r2SCAN+D3 predicts that hexagonal Cs3As (space group No. 185) has an E_f of -0.44 eV per atom. r2SCAN gives chalcocyanite (CuSO4) an E_f of -1.22 eV per atom. Experiment gives it a formation enthalpy of -1.3298 eV/atom (298 K). HSE06 gives Al2ZnO4 spinel a calculated energy band gap of 5.95 eV. HSEsol gives orthorhombic Tl2SeO4 (space group No. 62) (remark: it relaxed far from the starting structure) a calculated energy band gap of 4.48 eV. r2SCAN0 predicts that tetragonal MoVO5 (space group No. 85) has a calculated energy band gap of 4.62 eV. Experimentally, it has a band gap of 1.6 eV (photoacoustic spectroscopy). revPBE predicts that monoclinic SnBaS2 (space group No. 14) has a V/N of 32.2 Å3/atom. When SnBaS2 (P21/c) is measured, the volume is 28.57 Å³/atom (diffraction). vdW-DF2 predicts that half-Heusler ZrNiSn (space group F-43m) has an E_f of -0.57 eV per atom. HSE06+D3 gives rhombohedral B4C (space group R-3m) a V/N of 7.2 Å3/atom. BEEF-vdW predicts that tetragonal AgZr2 (space group No. 139) has an a-axis lattice constant of 3.258 Å and a cell length c of 12.294 Å. Experimentally, AgZr2 (I4/mmm) has a = 3.246, c = 12.004 Å (MoSi2 type). AM05 gives B2 AgMg an a-axis lattice constant of 3.289 Å. As measured, AgMg (Pm-3m) has a = 3.32 Å (B2). r2SCAN0 predicts that delafossite AgInO2 (space group R-3m) has an a-axis lattice constant of 3.266 Å and a cell length c of 18.838 Å. In experiments on AgInO2 (R-3m), a = 3.277, c = 18.878 Å (diffraction). BEEF-vdW gives orthorhombic Fe4O5 (space group No. 63) a spin magnetic moment μ_S on the iron atom of 3.50 μ_B and a spin magnetic moment μ_S on the oxygen atom of 0.17 μ_B. vdW-DF-cx gives monoclinic La2O6S (space group No. 15) a calculated smallest valence-to-conduction band separation at the same k-point of 4.93 eV. As measured, it has a band gap of 5.3 eV (monoclinic). MS2 predicts that K4Ge(P2S6)2 (space group C2/c) has an a-axis lattice constant of 12.438 Å, a cell length b of 7.982 Å, a cell length c of 23.409 Å and a ∠(a, c) of 100.83 deg. PBE+D3 gives LaPO4 (space group P21/c) an E_f of -3.09 eV per atom. As measured, it has a formation enthalpy of -1994 kJ/mol (powder, 298 K, oxide melt solution calorimetry). PBE+D3 gives monoclinic InBr3 (space group No. 12) a V/N of 31.5 Å3/atom. Experimentally, InBr3 (C2/m) has a volume of 30.33 Å³/atom (diffraction).